| Crystal | Symmetry | Case | Functional | Theoretical E_gap [eV] | experiment |
|---|---|---|---|---|---|
| HgCd2Mg3Te6 | Cm, no. 8 | uniaxially strained by -1.5% along [100] | M06-SX | 1.95 | - |
| C2H7N3O2 | P-1, no. 2 | under 1 GPa | HSE06+D3(BJ) | 5.16 | - |
| ZnHg2SSe2 | P3m1 | at 3 GPa | MS-B86bl | 0.00 | - |
| Y5PAs4 | Immm, no. 71 | - | AM05 | 0.00 | - |
| Rb2LaInO4 | P2/m | on the lattice of Rb2LaYO4 | HSE06 | 3.19 | - |
| Ni2Co4Fe | R3m, no. 160 | - | PBEsol | 0.00 | - |
| ZnNbVO6 | Cm | -2% uniaxial strain along [100] | HSE06 | 3.98 | - |
| D03 AlFe3 | - | (111) biaxial strain, ε = -2% | PBEsol | 0.00 | unstrained AlFe3 (Fm-3m): band gap 0 eV (metallic, no gap) |
| beta-NbBiO4 | - | (010) biaxial strain, ε = +1% | r²SCAN0 | 4.90 | NbBiO4 (P-1): optical gap 3.36 eV (at an unstated temperature, by diffuse reflectance, on a polycrystal) |
| C14H14N4O6 | P-1, no. 2 | uniaxially strained by +1.2% along [010] | HSE06+D3 | 3.55 | - |
| Bi2Tl2Se5 | P-3m1, no. 164 | - | HSE06 | 0.00 | - |
| Al3AgBa | I4mm, no. 107 | - | HSE06 | 0.00 | - |
| HgMgTe2 | C2/c, no. 15 | - | DSH | 1.64 | - |
| TeCl | P-1, no. 2 | - | HSE06@PBE | 1.52 | - |
| Os3Mo | Pmmn, no. 59 | (100) biaxial strain, ε = +1.5% | PBEsol | 0.00 | - |
| MgPb2Se3 | Immm, no. 71 | (001) biaxial strain, ε = +1% | r2SCAN | 0.98 | - |